First-principles data

When MgCd2As2 [#73] (temperature: 300) is calculated with Boltzmann equation in r2SCAN, the mean lattice thermal conductivity in r2SCAN at 300 K is 0.85 W/(m K), the lattice thermal conductivity in its worst direction at 300 K by the Boltzmann equation in r2SCAN is 0.78 W/(m K), the ratio of the best direction's lattice thermal conductivity to the worst's at 300 K by the Boltzmann equation in r2SCAN is 1.17, the mean width of the phonons, as a share of their frequency, at 300 K by the Boltzmann equation in r2SCAN is 5.06 % and the share of the lattice thermal conductivity that is tunnelling between modes at 300 K by the Boltzmann equation in r2SCAN is 28.77 %. When K4In4Ge19 [#218] is calculated with r2SCAN, the bulk modulus is 51 GPa. We ran HSEsol on HgAs2 [#33] and found that its calculated band gap is 0.9 eV. We ran PBEsol on ThHfN2 [#166] and found that its shear modulus is 144 GPa and its Young's modulus is 355 GPa. We ran r2SCAN+U on NiPtO3 [P21/c] and found that its density is 9.88 g/cm³ and its energy above competing phases is 33 meV/atom. When rhombohedral perovskite CsGeI3 is calculated with r2SCAN+rVV10, the lowest optical vibration is 32 cm⁻¹, the highest vibration at Γ, with the longitudinal shift is 169 cm⁻¹ and the frequency of Cs in step with its own copies is 34 cm⁻¹. When Cr12O17S [#5] is calculated with r2SCAN+U, the volume is 10 Å³ per atom. When LiCuSc2O2Se2 [P-4m2] is calculated with HSEsol, the calculated least direct gap is 2.83 eV, the density is 5.06 g/cm³ and the energy above competing phases is 73 meV/atom. We ran HSE06 on beta-PbO [Pbcm] and found that its calculated band gap is 3.0 eV. Measurements on PbO (Pbcm) find a band gap of 2.7 eV (at an unstated temperature). We ran r2SCAN on the (10-13) surface of Y2ZrB6 [P6/mmm] and found that its surface energy is 2.1 J/m². When Zr3GeC [Cmcm] is calculated with r2SCAN, the calculated band gap is 0.0 eV. We ran HSE06 on PbSnTe2 [#166] and found that its calculated band gap is 0.7 eV. When Be3SiAs2Te2 [#115] is calculated with r2SCAN, the energy of formation is -0.4 eV per atom. When LiCaPO4 [P31c] is calculated with r2SCAN, the electronic permittivity by r2SCAN is 2.67. When BaAu2SnTe4 [#20] is calculated with DD-RSH-CAM with spin-orbit coupling, the calculated band gap is 1.1 eV. We ran r2SCAN on FeCoB [#127] and found that its calculated band gap is 0.0 eV.